compound	symmetry	case	functional	result	experiment
lead indium niobium oxide (Pb2InNbO6)	P4/mmm	-	LDA	computed VBM–CBM gap 0.78 eV	-
silver gallium sulfide (AgGaS2)	P-6m2	-	PBE+D3(BJ)	computed VBM–CBM gap 0.00 eV	AgGaS2 (I-42d): band gap 2.73 eV (direct)
33R-SiC	R3m	-	GFN1-xTB (tight binding)	V/N 11.3 Å^3/atom	SiC (P3m1): volume 10.33 Å³/atom (diffraction)
zinc-blende BeTe	-	-	SCAN	computed minimum direct band gap 3.985 eV	smallest direct gap 4.2 eV
WSeTe	P63mc	-	rVV10	ΔHf -0.19 eV atom⁻¹	-
MoReS3Se	P3m1	+3% biaxial strain in the (0001) plane	PBE+D3(BJ)	out-of-plane strain ε⊥ for the (0001) orientation -2.387 %	-
rubidium iron chloride (RbFeCl3)	P63/mmc	(0001) biaxial strain, ε = +1%	HSEsol	maximum local spin moment 3.637 μB	unstrained RbFeCl3 (P63/mmc): ordered moment 2 μB (for Fe, 1.6 K, neutron powder diffraction)
Cs3YBr6	Fm-3m	-	PBE0	computed minimum direct band gap 5.952 eV	-